First-principles data

| formula | symmetry | system | experiment | theory | remark | result |
|---|---|---|---|---|---|---|
| La2FeTiS6 | Fm-3m | - | - | MACE-MPA-0 (machine-learned potential) | without LO-TO splitting | highest zone-center phonon 335 cm-1 |
| ReMoS4 | - | two-dimensional structure | - | DFT-PBEsol | - | work function 4.51 eV |
| WS2 | P63/mmc | +2% biaxial strain in the (0001) plane | unstrained WS2 (P63/mmc): volume 17.68 Å³/atom (diffraction) | DFT (LDA) | - | volume 17.7 Å³/atom |
| monoclinic Ge2SnSiO8 | Pm, monoclinic | -1% equibiaxial strain in (001) | - | rigid-ion Morse (force field) | - | volume 9.6 Å³/atom |
| trigonal MgSnN2 | P3m1, trigonal | - | - | PET-OMat-S (machine-learned potential) | - | volume 14.5 Å³/atom |
| rhombohedral ScGaZnO4 | R3m, rhombohedral | - | - | DFT-PBE | doubtful: it includes the strain energy of another functional's geometry | formation energy -2.37 eV/atom |
| rhombohedral TiTaC | R3m, rhombohedral | - | - | WC | - | density of states within about 0.2 eV of the Fermi level 0.673 states/eV per atom; mean Fermi velocity 3.593 10⁵ m/s |
| trigonal Mg4GeHfO8 | P3m1, trigonal | - | - | DFT-PBEsol | - | hole mass (harmonic mean over directions) 3.073 m_e |